Computed values

Rb2Au2IBr5 in #1 / PW91 / computed band gap 0.3 eV
Cd5STe4 in #8, bismuth substitutional on tellurium (site 1 of 4), 1 in 12 / r²SCAN / substitution energy 2.1 eV
tiemannite (mercury selenide), (110) facet, 10.9 Å film / GGA-PBEsol / mean distance to the nearest neighbour 2.615 Å / distance between the film's outermost nuclei 9.069 Å / shortest distance between two atoms 2.596 Å
gold in #139, (001) facet, 7.2 Å film / GGA-PBE / work function 4.9 eV; vs expt.: Au (fcc, Fm-3m): work function = 5.47 eV (single crystal, (001) face)
Ca3MgF8 in #221 / GGA-PBEsol (remark: doubtful: the cell and its end members may not have kept one structure) / energy of mixing from CaF2 and MgF2 in the Fm-3m structure 27.46 meV/atom
GaS, Sb substituting for S in a sheet, 1 in 18 / GGA-PBE (remark: doubtful) / net spin moment of the cell 1 μB
MgCdZnO3 in #8 / SevenNet-0+D3(BJ) (machine-learned potential) / volume 13 Å³/atom
Al5GaN4AsP in #143 / GW (G₀W₀@PBE) / computed band gap 1.7 eV
WMoO4 in #8, nanosheet, 2 layers / r²SCAN / electron affinity 5.6 eV
graphite (carbon) in #194, nanosheet, 4 layers / LDA (remark: doubtful) / work function 4.5 eV; vs expt.: C (graphene, P63/mmc): work function = 4.6 eV (monolayer)
Ta3NbN4O4 in #8 / GGA-PBE / volume 14 Å³/atom
rutile germanium dioxide, fluorine substitutional on oxygen, 1 in 16 / r²SCAN / substitution energy 1.4 eV